Calculated properties

crystal, space group, functional, remark, bulk modulus [GPa], experiment
Ta4W3Mo4, C2/m, EAM (force field), -, 247, -
rhombohedral BaTiO3, R3m, rigid-ion Morse (force field), doubtful, 163, "bulk modulus 124 GPa (rhombohedral perovskite, 175 K, high-pressure neutron powder diffraction)"
Sn2Si5C, Cm, PET-OMAD-S (machine-learned potential), -, 86, -
Ba4In2O, I4_1/amd, SevenNet-0 (machine-learned potential), doubtful: it relaxed to a cell whose proportions differ from the given one's by over 8%, 33, -
InCu3O2, Ibam, HSE06, -, 85, -
CoSeBr, Pmmn, rVV10, -, 37, -
scandium tantalate, Pmn2_1, PBEsol, -, 112, -
Pt5Sn, C2/m, PBEsol, -, 246, -
CaPdNiAl5, Imm2, PBEsol, -, 88, -
Mg2Pt2ZnIn, P-4m2, r2SCAN, -, 92, -
Nb6RuPd, Pm-3, PET-OMat-S (machine-learned potential), -, 190, -
Ir4Pt4CuNi5, P-1, PET-OMat-S (machine-learned potential), -, 235, -
IrSbP, P2_1/c, PET-OMat-S (machine-learned potential), -, 148, -
InGa4AlP4Sb2, Cm, PET-MAD-S 1.6 (machine-learned potential), -, 64, -
BeCd2ZnS4, R3m, PBEsol, -, 69, -
CuNi3Sn2Sb, Cm, PBEsol, -, 119, -
Ti2Pt3Cu3, R32, EAM (force field), -, 174, -
Ru3GaAl2, Cmmm, SevenNet-0 (machine-learned potential), -, 173, -
Zr2CoNiSb2, I-42d, MACE-MPA-0 (machine-learned potential), -, 166, -
zinc(II) selenide, Fm-3m, PBEsol, -, 82, ZnSe (F-43m): bulk modulus 62.4 GPa
Ca3Ga4Al2, C2/m, PBEsol, -, 51, -
Sc2TaCo3, P4/mmm, PBEsol, -, 142, -
MnReIr8, P4/m, MACE-MPA-0 (machine-learned potential), -, 340, -
Fe6NiPtB8, C2, PET-OMat-S (machine-learned potential), -, 247, -
Ti2MoSb, P4/mmm, PBEsol, -, 158, -
SnGe14Si, P3m1, PBEsol, -, 65, -
Sc2Hf2Pd9Pt3, I4/mmm, MACE-MPA-0 (machine-learned potential), -, 185, -
manganese diantimonide, Pa-3, PBEsol, -, 70, -
Sc2VAsO8, I-4m2, PET-OMat-S+D3(BJ) (machine-learned potential), -, 153, -
TiAuZnAl, P2/m, PET-OMAD-S (machine-learned potential), -, 123, -
Ga4NPAs2, I-42m, PET-MAD-S 1.6 (machine-learned potential), -, 87, -
3R-tungsten diselenide, -, r2SCAN+D3(BJ), -, 53, WSe2 (P63/mmc): bulk modulus 72 GPa